AlHfPd₁₄ (P4/mmm, No. 123)
functional: r2SCAN
lattice constant a: 5.557 Å
lattice parameter c: 7.814 Å

CdZn6Te7 (R3m), Cl substituting for Te (site 6 of 7), 14.3% Cl
functional: r2SCAN
lattice constant a: 4.383 Å
lattice parameter c: 73.67 Å
average distance from the impurity site to the 4 nearest atoms: 2.605 Å
ΔV/V (per-atom volumes): -0.984 %

Pt2BiSe3 (R-3m)
functional: r2SCAN+D3(BJ)
lattice constant a: 7.454 Å
lattice parameter c: 17.11 Å

hexagonal O₃W (P6/mmm, No. 191), manganese replacing tungsten, site fraction 1/6
functional: r2SCAN
lattice constant a: 7.343 Å
lattice parameter c: 3.782 Å
average distance from the impurity site to the 6 nearest atoms: 1.869 Å
ΔV/V (per-atom volumes): -1.773 %

Gd₇I₁₂Ru (R-3, No. 148), hafnium replacing gadolinium (6-fold site), site fraction 1/14
functional: PBEsol
remark: doubtful
lattice constant a: 15.49 Å
lattice parameter c: 10.41 Å
average distance from the impurity site to the 6 nearest atoms: 2.910 Å
ΔV/V (per-atom volumes): -2.040 %

ilmenite LiNbO₃, tantalum replacing niobium, site fraction 1/8
functional: r2SCAN
lattice constant a: 5.210 Å
lattice parameter c: 14.22 Å
average distance from the impurity site to the 6 nearest atoms: 2.002 Å
ΔV/V (per-atom volumes): 0.000 %

O₈P₂RuSr (C2/m, No. 12), arsenic replacing phosphorus, site fraction 1/6
functional: r2SCAN
lattice constant a: 8.002 Å
b lattice parameter: 5.270 Å
lattice parameter c: 7.408 Å
average distance from the impurity site to the 4 nearest atoms: 1.692 Å
ΔV/V (per-atom volumes): 1.277 %

Al₂InN₆Sc₃ (Pmmm, No. 47), silicon replacing aluminum, site fraction 1/8
functional: r2SCAN
lattice constant a: 3.074 Å
b lattice parameter: 4.494 Å
lattice parameter c: 9.327 Å
average distance from the impurity site to the 6 nearest atoms: 2.075 Å
ΔV/V (per-atom volumes): 0.829 %

chalcopyrite AgGaSe2 (I-42d), Al substituting for Ga, 1 in 8
functional: r2SCAN
lattice constant a: 6.017 Å
lattice parameter c: 10.98 Å
average distance from the impurity site to the 4 nearest atoms: 2.400 Å
ΔV/V (per-atom volumes): -0.141 %

CoCuAl3 (R3m)
functional: PBEsol
lattice constant a: 2.740 Å
lattice parameter c: 31.37 Å
density: 4.969 g cm⁻³
average distance from each atom to its closest neighbor: 2.521 Å
minimum distance between any two atoms: 2.409 Å

B2PSb (R3m), Se substituting for Sb, 1 in 7
functional: r2SCAN
lattice constant a: 3.430 Å
lattice parameter c: 17.20 Å
average distance from the impurity site to the 4 nearest atoms: 2.174 Å
ΔV/V (per-atom volumes): -1.548 %

BaCuIrRh (R3m, No. 160)
functional: PBEsol
lattice constant a: 4.332 Å
lattice parameter c: 16.23 Å
density: 9.368 g cm⁻³
average distance from each atom to its closest neighbor: 2.639 Å
minimum distance between any two atoms: 2.506 Å

Rb₂SSb₂Se₃ (P1, No. 1)
functional: HSE06
lattice constant a: 6.851 Å
b lattice parameter: 7.001 Å
lattice parameter c: 7.154 Å

wurtz-stannite Cu₂S₄SiZn, chromium replacing zinc, site fraction 1/4
functional: r2SCAN
lattice constant a: 7.403 Å
b lattice parameter: 6.346 Å
lattice parameter c: 6.134 Å
average distance from the impurity site to the 4 nearest atoms: 2.398 Å
ΔV/V (per-atom volumes): 0.535 %

Ag₃CoCu₂ (P3m1, No. 156)
functional: r2SCAN
lattice constant a: 2.738 Å
lattice parameter c: 13.39 Å
density: 9.739 g cm⁻³
average distance from each atom to its closest neighbor: 2.656 Å
minimum distance between any two atoms: 2.518 Å

CoSi₂WZr (I-4m2, No. 119)
functional: r2SCAN
lattice constant a: 3.742 Å
lattice parameter c: 10.88 Å

CrN₅Ti₂Zr₂ (R3m, No. 160)
functional: r2SCAN
lattice constant a: 3.098 Å
lattice parameter c: 37.53 Å

NbPd₈Ti₂ (P-1, No. 2), copper replacing palladium (site 1 of 4), site fraction 1/24
functional: r2SCAN
lattice constant a: 3.947 Å
b lattice parameter: 6.367 Å
lattice parameter c: 7.269 Å
average distance from the impurity site to the 12 nearest atoms: 2.783 Å
ΔV/V (per-atom volumes): -0.500 %

Al₃Au₄ (I4/mmm, No. 139)
functional: r2SCAN
lattice constant a: 3.471 Å
lattice parameter c: 19.12 Å
density: 12.53 g cm⁻³
average distance from each atom to its closest neighbor: 2.629 Å
minimum distance between any two atoms: 2.594 Å

wakefieldite (O₄VY), niobium replacing yttrium, site fraction 1/6
functional: r2SCAN
lattice constant a: 7.058 Å
lattice parameter c: 6.252 Å
average distance from the impurity site to the 8 nearest atoms: 2.199 Å
ΔV/V (per-atom volumes): -2.707 %

BrCdCl₂Cs (P4/mmm, No. 123)
functional: r2SCAN
lattice constant a: 5.276 Å
lattice parameter c: 5.518 Å

MoP2 (Cmc21)
functional: r2SCAN
lattice constant a: 3.160 Å
b lattice parameter: 11.20 Å
lattice parameter c: 5.005 Å
experiment: a = 3.145, b = 11.184, c = 4.984 Å (X-ray powder diffraction, on the paper's own axes)

GaN₈ScY₆ (R-3m, No. 166), carbon replacing nitrogen (site 2 of 4), site fraction 1/24
functional: r2SCAN
lattice constant a: 3.398 Å
lattice parameter c: 65.68 Å
average distance from the impurity site to the 6 nearest atoms: 2.471 Å
ΔV/V (per-atom volumes): 0.530 %

MnIr5Sn6 (P-31m), middle pair
functional: r2SCAN
lattice constant a: 7.022 Å
lattice parameter c: 11.10 Å
shortest Mn···Mn pair distance d_min: 4.054 Å

Cs2KIrO6 (Fm-3m), F substituting for O, 1 in 24
functional: r2SCAN
lattice constant a: 9.016 Å
mean nearest-neighbor distance d_NN of the dopant site: 2.171 Å
ΔV/V (per-atom volumes): 0.949 %

Ag₂CdSe₄Sn (Pm, No. 6)
functional: r2SCAN
lattice constant a: 7.068 Å
b lattice parameter: 4.224 Å
lattice parameter c: 7.576 Å

N₄NaNbSc₂ (Fmm2, No. 42)
functional: HSE06
lattice constant a: 6.376 Å
b lattice parameter: 9.030 Å
lattice parameter c: 6.387 Å
density: 4.729 g cm⁻³
average distance from each atom to its closest neighbor: 2.072 Å
avg. distance from Na to its 6 NNs: 2.337 Å

Cu2Sb-type MnAlGe (P4/nmm), Sn substituting for Ge, 12.5% Sn
functional: PBEsol
lattice constant a: 3.880 Å
lattice parameter c: 5.858 Å
average distance from the impurity site to the 9 nearest atoms: 2.712 Å
ΔV/V (per-atom volumes): 2.182 %

InAl8 (I4/mmm)
functional: r2SCAN
lattice constant a: 8.746 Å
lattice parameter c: 4.006 Å

Ga5Al2PAs6 (I-4m2), Sn substituting for As (site 2 of 3), 1 in 12
functional: r2SCAN
lattice constant a: 3.991 Å
lattice parameter c: 40.19 Å
average distance from the impurity site to the 4 nearest atoms: 2.593 Å
ΔV/V (per-atom volumes): 1.915 %

paratellurite (O₂Te), yttrium replacing tellurium, site fraction 1/8
functional: r2SCAN
lattice constant a: 4.943 Å
lattice parameter c: 7.393 Å
average distance from the impurity site to the 4 nearest atoms: 2.248 Å

AlGa₂N₂P (P3m1, No. 156)
functional: r2SCAN
lattice constant a: 3.364 Å
lattice parameter c: 8.450 Å